Compound	Symmetry	Case	Method	Remark	Result	experiment
(001) TlCdBr₃ surface	Pnma	7.6-Å-thick slab	HSE06	-	mean nearest-neighbour distance 2.825 Å; film thickness (nucleus to nucleus) 6.463 Å; smallest interatomic separation 2.673 Å	-
(101) Y₃Ni₂Zn surface	P4/mmm	9.7-Å-thick slab	HISS	-	calculated VBM–CBM gap 0.00 eV	-
YZrZn2	Fm-3m	La substituting for Y, 1 in 8	r2SCAN+SOC	-	substitutional energy 0.68 eV	-
MgScPt	P-62m	-	HSE03	-	average DOS within approximately ±0.2 eV of the Fermi level 0.605 states/eV per atom	-
YSc₂InN	P4/mmm	-	r²SCAN	-	average DOS within approximately ±0.4 eV of the Fermi level 0.472 states/eV per atom	-
LaCuCdAs2	P3m1	neutral Cd-on-Cu antisite, 45-atom cell	r²SCAN	-	calculated largest E_g near the Fermi energy 0.328 eV; calculated electronic gap between occupied and empty levels 0.000 eV	-
VNb2TaO8	Imm2	(010) surface, 10.2 Å film	HSE06	not the ground state	E_vac − E_F 4.12 eV	-
(112̄0) Zr₂ZnN surface	R3̄m	8.1-Å-thick slab	vdW-DF-cx	-	E_vac − E_F 2.68 eV	-
La₂ScGe₂	-	(100) surface slab, ca. 8 Å thick, in the ordered crystal's own setting, outermost La sites occupied by Lu	MS0	-	E_vac − E_F 3.20 eV	-
SrYPb6	Fm-3m	-	GGA-PBEsol	-	mean atomic volume 28.8 Å3/atom	-
V2SnPt2Se10	Cm	-	HSE06+D3(BJ)	-	largest on-site spin moment 1.687 Bohr magnetons	-
Y₂IrPdC	P4/mmm	neutral vacancy on the palladium sublattice, 40-site supercell	OFR2	-	average DOS within approximately ±0.4 eV of the Fermi level 0.422 states/eV per atom	-
Ba₃NiO₄	R3̄c	nitrogen-on-oxygen substitution (next to 6 Ba), 1 in every 16 substituted	AM05	-	calculated electronic gap between occupied and empty levels 0.000 eV	-
alpha-arsenic(III) selenide	-	-	r2SCAN+D3(BJ)	-	a-axis lattice constant 4.336 Å; length of lattice vector b 9.999 Å; c-axis lattice parameter 12.79 Å	a = 4.284 Å (X-ray diffraction, on the paper's own axes)
MgPt5Zn4	P4/mmm	(101) surface, 8.5 Å film	GGA-PBEsol	-	calculated VBM–CBM gap 0.00 eV	-
Sr₂GdRuO₆	P2₁/c	neutral oxygen interstitial, 40-site supercell	GGA-PBEsol	not the ground state	largest on-site spin moment 6.838 Bohr magnetons	-
NiAg₆Zn	P4/mmm	-	MACE-MPA-0 (machine-learned potential)	-	mean atomic volume 16.7 Å3/atom	-
PdNi3	P4/mmm	-	PBEsol+DMFT	-	largest lasting magnetic moment of any d shell in the paramagnetic regime 0.429 Bohr magnetons; maximum equal-time d-shell moment 1.049 Bohr magnetons; quasiparticle mass renormalization 2.523	-
RbCO₂	Pbam	-	GGA-PBEsol	-	calculated minimum direct band gap 2.903 eV	-
Pd₂AuSe₃	P3̄m1	-	optB88-vdW	-	average DOS within approximately ±0.4 eV of the Fermi level 0.368 states/eV per atom	-
(110) Ti₄RuCoCu₂ surface	P4mm	6.5-Å-thick slab	r²SCAN	doubtful	calculated VBM–CBM gap 0.00 eV	-
Sc₃PtGa₂Al₃	P6̄2m	zirconium-on-scandium substitution, 1 in every 9 substituted	HSE06	-	average DOS within approximately ±0.4 eV of the Fermi level 0.222 states/eV per atom	-
FePt3	P4/mmm	V substituting for Pt (site 2 of 2), 1 in 24	r²SCAN	doubtful	average DOS within approximately ±0.4 eV of the Fermi level 0.657 states/eV per atom; DOS spin polarization near E_F 3.32 %; total magnetization of the cell 1.641 Bohr magnetons; largest on-site spin moment 3.520 Bohr magnetons	-
Mg₃CdTi₄N₈	P1	-	r²SCAN	-	calculated VBM–CBM gap 2.49 eV	-